GGA-PBEsol predicts that La2TiBiO6 (space group P4/mmm) has a cell volume per atom of 14.5 Å^3/atom.

PBE+D3(BJ) predicts that ordered SnS1.25Se0.75 (space group Cm) (Cm order with 54% unlike pairs) has a calculated smallest valence-to-conduction band gap at the same k-point of 0.675 eV. Experimentally, SnS1.25Se0.75 (alloy, P-3m1) has an optical gap of 1.71 eV (300 K, piezoreflectance).

r²SCAN gives PbSnSSe (space group Pmm2) a formation energy from the elements of -0.55 eV/atom.

GGA-PBE predicts that SrCaNi5Zn5 (space group Cmm2) (+3% uniaxial strain along [100]) has a cell volume per atom of 16.3 Å^3/atom.

rev-vdW-DF2 gives Ti4S3SeTe4 (space group P3m1) a formation energy from the elements of -1.06 eV/atom.

PET-OMat-S (machine-learned potential) gives HfSiC2 (space group R3m) (+1% uniaxial strain along [1-100]) a cell volume per atom of 13.4 Å^3/atom.

GGA-PBE predicts that TaNb2WSi4 (space group R3m) has an electronic density of states near the Fermi level (within about 0.2 eV) of 0.508 states/eV per atom.

r²SCAN predicts that YbTiWO6 (space group P4mm) (on the lattice of YbSnWO6) has an electronic density of states near the Fermi level (within about 0.2 eV) of 0.745 states/eV per atom.

optB86b-vdW gives ThTc2Si2 (space group I4/mmm) (+1.6% biaxial strain in the (001) plane) a cell volume per atom of 17.8 Å^3/atom.

LDA gives PtNiGe2 (space group Pmc2_1) a density of 11.60 g/cm3, an avg. NN distance r_NN of 2.373 Å, a cell parameter a of 3.531 Å, a unit cell dimension b of 5.928 Å, a lattice parameter c of 5.461 Å and an average Pt-site bond length (10 nearest neighbors) of 2.675 Å.

GGA-PBE predicts that SmMnCu4In (space group Pnma) has a cell parameter a of 8.458 Å, a unit cell dimension b of 5.034 Å and a lattice parameter c of 10.80 Å.

GGA-PBE predicts that CrHfN2 (space group P4/mmm) has a formation energy from the elements of -1.11 eV/atom.

LDA (VWN) predicts that NiSbTe4 (space group P2/m) has an electronic density of states near the Fermi level (within about 0.2 eV) of 0.596 states/eV per atom.

LDA predicts that ordered Hf1.5Ti1.5C2 (space group P3m1) (remark: doubtful: it includes the strain energy of another functional's geometry) has a formation energy from the elements of -0.78 eV/atom.

rigid-ion Morse (force field) gives ZrSi3O8 (space group Fmm2) (-1.5% biaxial strain in the (100) plane) a strain-induced change in total energy of 3.602 meV per atom and an average in-plane normal stress (+ tensile, − compressive) of -1.780 GPa.

GGA-PBE gives AlSn (space group P6_3/mmc) (on the lattice of GaSn) (remark: without LO-TO splitting) a highest Γ-point phonon frequency of 226 1/cm.